We ran PET-OMAD-S (machine-learned potential) on Hg3Zn4Se7 (space group I-4m2) (remark: without LO-TO splitting) and found that its highest-frequency Γ mode without LO–TO splitting is 222 cm-1.
We ran DFT-HSE06 on CuCoBaP2 (space group I-4m2) (remark: without LO-TO splitting) and found that its highest-frequency Γ mode without LO–TO splitting is 351 cm-1.
We ran DFT-PBEsol on SnRbH (space group P2_1/m) (remark: without LO-TO splitting) and found that its highest-frequency Γ mode without LO–TO splitting is 1487 cm-1.
We ran DFT-r2SCAN on SnTlScBr6 (space group P312) (uniaxial [1-100] strain of +1.5%, laterally clamped) (remark: without LO-TO splitting) and found that its highest-frequency Γ mode without LO–TO splitting is 224 cm-1.
When chalcopyrite-type LiPN2 is calculated with PET-OMAD-S (machine-learned potential) (remark: without LO-TO splitting), the highest-frequency Γ mode without LO–TO splitting is 1025 cm-1.
We ran DFT-PBEsol on Zr3Ga (space group Pm-3n) (remark: without LO-TO splitting) and found that its highest-frequency Γ mode without LO–TO splitting is 247 cm-1.
When RhIr2V (space group P4/mmm) (+1% (110) biaxial strain) is calculated with PET-OMAD-S (machine-learned potential) (remark: without LO-TO splitting), the highest-frequency Γ mode without LO–TO splitting is 215 cm-1.
When KNO3 (space group R32) is calculated with DFT-r2SCAN (remark: without LO-TO splitting), the highest-frequency Γ mode without LO–TO splitting is 1398 cm-1.
We ran DFT-PBEsol on WBa2O5 (space group Pnma) ([100] axis strained uniaxially by +1.2%) (remark: without LO-TO splitting) and found that its highest-frequency Γ mode without LO–TO splitting is 827 cm-1.
When Al4Sr2BaO9 (space group R-3m) is calculated with MACE-MPA-0+D3(BJ) (machine-learned potential) (remark: without LO-TO splitting), the highest-frequency Γ mode without LO–TO splitting is 752 cm-1.
We ran DFT-r2SCAN on CoTi2 (space group I4/mmm) (remark: without LO-TO splitting) and found that its highest-frequency Γ mode without LO–TO splitting is 342 cm-1.
When Ta2Zr5 (space group I4/mmm) is calculated with DFT-HSE06 (remark: without LO-TO splitting), the highest-frequency Γ mode without LO–TO splitting is 172 cm-1.
When Al2ZnO4 spinel (space group Fd-3m) (uniaxial [111] strain of -2.25%, laterally clamped) is calculated with DFT-PBEsol (remark: without LO-TO splitting), the highest-frequency Γ mode without LO–TO splitting is 774 cm-1. Experiment gives unstrained Al2ZnO4 (Fd-3m) a highest zone-centre phonon of 758 cm⁻¹ (single crystal, Raman).
We ran SevenNet-l3i5 (machine-learned potential) on Nb6Cr (space group C2/m) (remark: without LO-TO splitting) and found that its highest-frequency Γ mode without LO–TO splitting is 228 cm-1.
We ran DFT-PBEsol on Ga2AlLaO6 (space group R-3) (remark: without LO-TO splitting) and found that its highest-frequency Γ mode without LO–TO splitting is 635 cm-1.
When Al4GaInN3P3 (space group Cm) ([100] axis strained uniaxially by +3%) is calculated with DFT-r2SCAN (remark: without LO-TO splitting), the highest-frequency Γ mode without LO–TO splitting is 691 cm-1.
We ran DFT-HSE06 on KNaCdO2 (space group C2/m) (on the lattice of RbNaCdO2) (remark: without LO-TO splitting) and found that its highest-frequency Γ mode without LO–TO splitting is 477 cm-1.
We ran PET-MAD-S 1.6+D3(BJ) (machine-learned potential) on HgCuAgGeSe4 (space group I-4) ((100) biaxial strain, ε∥ = +1%, ε⊥ = 0) (remark: without LO-TO splitting) and found that its highest-frequency Γ mode without LO–TO splitting is 247 cm-1.
When B2 AlNi (applied [110]–[001] shear of +1.5%) is calculated with DFT-r2SCAN (remark: without LO-TO splitting), the highest-frequency Γ mode without LO–TO splitting is 320 cm-1.
When La3P2S (space group Immm) is calculated with DFT-PBEsol (remark: without LO-TO splitting), the highest-frequency Γ mode without LO–TO splitting is 259 cm-1.
We ran DFT-PBEsol on NiAs-type NbS (space group P63/mmc) (-1% uniaxial strain along [1-100]) (remark: without LO-TO splitting) and found that its highest-frequency Γ mode without LO–TO splitting is 399 cm-1.
We ran PET-OMat-S (machine-learned potential) on WMoTi6Ge4 (space group C2/m) (remark: without LO-TO splitting) and found that its highest-frequency Γ mode without LO–TO splitting is 314 cm-1.
We ran PET-MAD-S 1.6 (machine-learned potential) on WFr2OCl5 (space group I4mm) (remark: without LO-TO splitting) and found that its highest-frequency Γ mode without LO–TO splitting is 967 cm-1.
We ran DFT-PBEsol on MgCdPbZnSe4 (space group I-4) (+2% uniaxial strain along [110]) (remark: without LO-TO splitting) and found that its highest-frequency Γ mode without LO–TO splitting is 267 cm-1.
We ran DFT-r2SCAN on In2Ga3AsP4 (space group R3m) (remark: without LO-TO splitting) and found that its highest-frequency Γ mode without LO–TO splitting is 373 cm-1.
When Zr2S4Br3Cl (space group P1) is calculated with HSE06+D3(BJ) (remark: without LO-TO splitting), the highest-frequency Γ mode without LO–TO splitting is 577 cm-1.
When Ti2NbZn (space group Fm-3m) is calculated with DFT-PBEsol (remark: without LO-TO splitting), the highest-frequency Γ mode without LO–TO splitting is 236 cm-1.
When Li4RaSb2 (space group R-3m) (+0.5% biaxial strain in the (0001) plane) is calculated with DFT-PBEsol (remark: without LO-TO splitting), the highest-frequency Γ mode without LO–TO splitting is 358 cm-1.
When Ga2Zn2O5 (space group R3m) is calculated with MACE-MPA-0 (machine-learned potential) (remark: without LO-TO splitting), the highest-frequency Γ mode without LO–TO splitting is 622 cm-1.
When Bi4MgO8 (space group P-1) (+2% (001) biaxial strain) is calculated with DFT-HSE06 (remark: without LO-TO splitting), the highest-frequency Γ mode without LO–TO splitting is 579 cm-1.
We ran HISS on SnNi2Ta2 (space group Cmmm) (remark: without LO-TO splitting) and found that its highest-frequency Γ mode without LO–TO splitting is 304 cm-1.
When WMoNi2Ge4Si4 (space group C222) (keeping the Ti2MoWGe4Si4 lattice) is calculated with DFT-r2SCAN (remark: doubtful: the cells may differ in a second way, such as a distortion that only some of them made, so their differences needn't come from the stated change; without LO-TO splitting), the highest-frequency Γ mode without LO–TO splitting is 331 cm-1.